compound, symmetry, system, functional, result, expt.
magnesium zinc tin oxide (MgZnSn₃O₈), Cm, "neutral point defect Snᵢ, simulation box of 26 atoms", PBEsol, computed largest energy gap near the Fermi level 1.007 eV; computed HOMO-LUMO energy gap ΔE_HL 1.007 eV, -
β-TaNO, P21/c, "Hf substituting for Ta, 1 in 8", HSE06, computed largest energy gap near the Fermi level 2.829 eV; computed HOMO-LUMO energy gap ΔE_HL 0.000 eV, undoped TaNO (P21/c): band gap = 2.5 eV
Cs2TiF4Cl2, C2/m, -, evGW0@r²SCAN, computed largest energy gap near the Fermi level 8.206 eV; computed HOMO-LUMO energy gap ΔE_HL 8.206 eV, -
potassium hafnium hydride (K₂HfH₆), P-62m, -, DD-r²SCANH, computed largest energy gap near the Fermi level 6.174 eV; computed HOMO-LUMO energy gap ΔE_HL 6.174 eV, -
chalcopyrite cadmium germanium diphosphide, I-42d, "point defect Mg_{Ge}, 1 out of 8", r²SCAN+D3(BJ)-ATM, computed largest energy gap near the Fermi level 1.232 eV; computed HOMO-LUMO energy gap ΔE_HL 0.000 eV, undoped CdGeP2 (I-42d): band gap = 1.8 eV
HfSn3O8, P2, "N substituting for O (site 4 of 4), 1 in 16", HSE06, computed largest energy gap near the Fermi level 3.223 eV; computed HOMO-LUMO energy gap ΔE_HL 3.223 eV; total magnetization of the cell 1 μ_B; maximum spin magnetic moment on a single atom 0.775 μ_B, -
molybdenum oxide tetrachloride (MoOCl₄), I4, "point defect F_{O}, 1 out of 4", r²SCAN+rVV10, computed largest energy gap near the Fermi level 1.161 eV, -
Ag2ZnSiO4, Pc, -, HSE06, computed largest energy gap near the Fermi level 2.240 eV; computed HOMO-LUMO energy gap ΔE_HL 2.240 eV, -